Benchmark for BiAlTeCl4 (I-4)

Volume. Calculations give 30.51 Å³/atom with r²SCAN+rVV10 and 31.86 Å³/atom with r2SCAN. In the lab it is 30.81 Å³/atom (diffraction).